Simulation summary

| Formula | Space group | System | Functional | Remark | Calculated VBM–CBM gap [eV] | measured |
|---|---|---|---|---|---|---|
| orthorhombic Cs4 S3 Sr1 | Cmc21, orthorhombic | - | r2SCAN | - | 2.6 | - |
| tetragonal P1 Pt1 Ta4 | P4/mcc, tetragonal | - | r2SCAN | - | 0.0 | - |
| cubic ordered Cs0.75Rb0.25Au | Pm-3m, cubic | - | PBE | - | 1.9 | - |
| tetragonal As1 Ba1 F1 Mg1 | P4/nmm, tetragonal | - | an optimally tuned hybrid with spin-orbit coupling | - | 2.5 | - |
| cubic Al4 Sc1 V1 | F-43m, cubic | no spin | r2SCAN | - | 0.0 | - |
| rhombohedral B2 Co3 Ni4 Tm3 | R3m, rhombohedral | - | PBE | 4f levels left out | 0.0 | - |
| orthorhombic Cl2 Na1 O2 U1 | Amm2, orthorhombic | - | r2SCAN | - | 1.4 | - |
| Lu3GaO6 | Cmc21 | - | DD-RSH-CAM with spin-orbit coupling | - | 6.5 | - |
| hexagonal As1 F5 | P63/mmc, hexagonal | - | rev-vdW-DF2 | - | 4.8 | - |
| orthorhombic K2 Pd3 Se4 | Fddd, orthorhombic | no spin | r2SCAN+rVV10 | - | 0.9 | - |
| trigonal Cl6 K1 Mn2 | P-31m, trigonal | - | PBE | - | 0.0 | - |
| orthorhombic B6 Cr2 Eu1 | Immm, orthorhombic | - | r2SCAN | - | 0.0 | - |
| KNaO | P-1 | start: r²SCAN | GW (G0W0 from r2SCAN) | - | 3.7 | - |
| monoclinic Sb1 Se3 Sn1 Tl1 | C2/m, monoclinic | - | HSE06 | - | 0.7 | - |
| tetragonal C2 Ta1 Ti1 | I41/amd, tetragonal | - | r2SCAN | - | 0.0 | - |
| orthorhombic Ag2 Ba1 Se4 Sn1 | I222, orthorhombic | - | HSE06 | - | 0.9 | band gap = 1.42 eV (298 K, diffuse reflectance) |